B4N3P (R-3m, #166) / GFN1-xTB (tight binding) / electron effective mass 1.03 electron masses
BaSrZr2O6 (barium strontium zirconium oxide) (P4/mmm, #123), P4/mmm site ordering, fraction of unlike pairs = 33% / PBEsol / energy relative to the Fm-3m order -3.371 meV/atom
NaBaCeAsO6 (F-43m), -3% biaxial strain in the (001) plane / PBEsol / calculated smallest direct gap 1.981 eV
orthorhombic Cu3AsS4, +0.8% equibiaxial strain in (001) / r²SCAN / energy relative to the unstrained cell 1.028 meV/atom / mean in-plane stress, positive in tension 1.301 GPa
Ti5Nb intermetallic (Pmm2, #25), (001) plane strained biaxially by -3%, remaining dimensions unchanged / PBEsol (remark: doubtful) / energy relative to the unstrained cell 34.34 meV/atom
8H-zinc monosulfide, uniaxially strained by +1.5% along [0001] / PBE (remark: without LO-TO splitting) / highest zone-center phonon 321 cm⁻¹; vs measured: unstrained ZnS (F-43m): highest zone-centre phonon 277 cm⁻¹ (Raman scattering at room temperature)
Sb4S3SeTe2, sheet / HSE06 / calculated smallest direct gap 1.421 eV
tungsten(IV) sulfide, two-dimensional (2D) nanosheet, uniaxial strain of +3.2% in the sheet plane, transverse to the shortest primitive vector / HSE06@PBE / electron affinity 3.81 eV
Sr2HfSnN4 (strontium hafnium tin nitride) (C2/m, #12) / SevenNet-l3i5 (machine-learned potential) / bulk modulus 137 GPa
YScInN3 (yttrium scandium indium nitride) (I4mm, #107), (100) plane strained biaxially by -3%, remaining dimensions unchanged / LDA / calculated band gap 0.43 eV
NbW3S8 (niobium tungsten sulfide) (Pmm2, #25) / r2SCAN+rVV10 / volume 18.4 Å³ per atom
PbGe9 (lead germanide) (C2, #5) / r²SCAN (remark: doubtful: it includes the strain energy of another functional's geometry) / formation energy 0.36 eV per atom
Hf4ZrTa5Si6 (P3) / PBEsol / lattice constant a 7.674 Å / lattice constant c 5.320 Å / density 11.49 g/cm³ / mean distance to the nearest neighbour 2.644 Å / shortest distance from Ta to its first shell of neighbours 2.625 Å / longest distance from Ta to its first shell of neighbours 2.945 Å
Ba3B2As4 (P212121, #19), -2% equibiaxial strain in (010) / PBE / electron effective mass 0.49 electron masses
zinc-blende CdTe (F-43m), +2.4% biaxial strain in the (001) plane, other dimensions held / PBE+D3(BJ) / calculated smallest direct gap 0.466 eV; vs measured: unstrained CdTe (F-43m): band gap 1.49 eV (300 K)
indium(II) sulfide, two-dimensional (2D) nanosheet, at the lattice parameters of InSe / HSE06 / calculated band gap 1.85 eV